Simulation summary

Task: estimate the r2SCAN meta-GGA result for BaIr2Si2 (No. 14).
Answer: volume per atom 21 Å³ per atom

Q: What does r2SCAN meta-GGA give for LiAg3In (No. 166)?
A: The volume per atom is 18 Å³ per atom.

Q: What does r2SCAN meta-GGA give for D0a TiCu3?
A: The volume per atom is 13 Å³ per atom.

Q: What does r2SCAN+rVV10 give for Ba2Bi2O5 (No. 14)?
A: The volume per atom is 18 Å³ per atom.

Task: estimate the r2SCAN+rVV10 result for CeZn5 (No. 191).
Answer: volume per atom 17 Å³ per atom
When it is measured, the volume is 18.21 Å³/atom (diffraction).

Task: estimate the r2SCAN meta-GGA result for Cd2SnSiP4 (I-4).
Answer: volume per atom 23 Å³ per atom

Task: estimate the r2SCAN meta-GGA result for WAl3 (No. 139).
Answer: volume per atom 15 Å³ per atom

Q: What does r2SCAN+rVV10 give for Sn3As2Te6 (No. 166)?
A: The volume per atom is 30 Å³ per atom.

Task: estimate the r2SCAN meta-GGA result for CaRh3Si2 (Imma).
Answer: volume per atom 16 Å³ per atom

Q: What does r2SCAN meta-GGA give for MgIr6Si4 (No. 187)?
A: The volume per atom is 14 Å³ per atom.

Task: estimate the r2SCAN meta-GGA result for HfTa2N4 (No. 12).
Answer: volume per atom 12 Å³ per atom

Task: estimate the r2SCAN meta-GGA result for Zr3Ni3N (No. 227).
Answer: volume per atom 14 Å³ per atom

Q: What does r2SCAN+rVV10 give for AgBiTe (No. 12)?
A: The volume per atom is 30 Å³ per atom.

Task: estimate the r2SCAN meta-GGA result for Cu2PSe3 (Imm2).
Answer: volume per atom 21 Å³ per atom

Q: What does r2SCAN meta-GGA give for half-Heusler MnIrSb?
A: The volume per atom is 19 Å³ per atom.

Q: What does r2SCAN meta-GGA give for NaY27B53 (No. 187) (non-spin-polarized)?
A: The volume per atom is 12 Å³ per atom.